First-principles data

## FeCoPtNi (Pmmm)
WC results
density of states within about 0.2 eV of the Fermi level: 0.717 states/eV per atom
mean Fermi velocity: 3.687 10⁵ m/s
spin polarisation near the Fermi level: -37.56 %
largest spin moment on one atom: 2.880 μB

## beta-CoAl, uniaxially strained by -1% along [111]
RPBE results
density of states within about 0.2 eV of the Fermi level: 0.457 states/eV per atom
mean Fermi velocity: 2.974 10⁵ m/s
energy relative to the unstrained cell: 1.327 meV/atom
uniaxial stress, positive in tension: -3.388 GPa

## SnHgSeTe (Pm)
PBE results
remark: doubtful
density of states within about 0.2 eV of the Fermi level: 0.371 states/eV per atom
mean Fermi velocity: 5.642 10⁵ m/s

## ReNBr (P-6m2)
rVV10 results
density of states within about 0.2 eV of the Fermi level: 0.643 states/eV per atom

## 1T-PdTe$_{2}$, at 6 gigapascals
LDA results
density of states within about 0.2 eV of the Fermi level: 0.466 states/eV per atom
mean Fermi velocity: 7.019 10⁵ m/s

## WMo (R-3m), at 3 GPa
TPSS results
density of states within about 0.2 eV of the Fermi level: 0.747 states/eV per atom
mean Fermi velocity: 6.919 10⁵ m/s

## CrTiHfN3 (P3m1), +1% biaxial strain in the (0001) plane
PBE results
density of states within about 0.2 eV of the Fermi level: 0.409 states/eV per atom
spin polarisation near the Fermi level: 2.24 %
largest spin moment on one atom: 2.110 μB
energy relative to the unstrained cell: 2.955 meV/atom
mean in-plane stress, positive in tension: 4.661 GPa

## ordered Zr$_{0.4}$Ti$_{0.6}$ (R-3m)
PBEsol results
density of states within about 0.2 eV of the Fermi level: 1.864 states/eV per atom

## NbTa$_{2}$ (P-3m1)
PBE results
density of states within about 0.2 eV of the Fermi level: 1.347 states/eV per atom

## ordered Sn$_{0.4}$Ge$_{0.6}$ (Cm)
PBEsol results
density of states within about 0.2 eV of the Fermi level: 0.052 states/eV per atom

## MoPtSe4 (P-6m2)
rev-vdW-DF2 results
density of states within about 0.2 eV of the Fermi level: 0.524 states/eV per atom

## MnP (P6$_{3}$/mmc)
r2SCAN results
remark: not the ground state
density of states within about 0.2 eV of the Fermi level: 0.536 states/eV per atom
mean Fermi velocity: 3.642 10⁵ m/s
spin polarisation near the Fermi level: -39.35 %
largest spin moment on one atom: 2.427 μB
lab value: MnP (Pnma): ordered moment 1.3 μB (for Mn)

## Hf2NTe (Pmm2)
LDA results
density of states within about 0.2 eV of the Fermi level: 0.496 states/eV per atom
mean Fermi velocity: 3.681 10⁵ m/s

## Ag$_{5}$CuSn$_{2}$ (Pmm2)
r2SCAN results
density of states within about 0.2 eV of the Fermi level: 0.272 states/eV per atom

## Co (Fm-3m)
LDA results
density of states within about 0.2 eV of the Fermi level: 1.226 states/eV per atom
mean Fermi velocity: 3.538 10⁵ m/s
spin polarisation near the Fermi level: -57.81 %
largest spin moment on one atom: 1.565 μB
shear modulus (Hill average): 137.9 GPa
Young's modulus (Hill average): 355.9 GPa
lab value: Young's modulus 199.7 GPa (β (fcc), 298 K); Co (P63/mmc): shear modulus 74.82 GPa (polycrystal, 298 K); Co (cubic close-packed (fcc), nanocrystalline, Fm-3m): ordered moment 1.8 μB (film, 21.6 nm, for Co, 300 K, SQUID magnetometry)

## GaAlNAs (P3m1)
LAK results
density of states within about 0.2 eV of the Fermi level: 0.056 states/eV per atom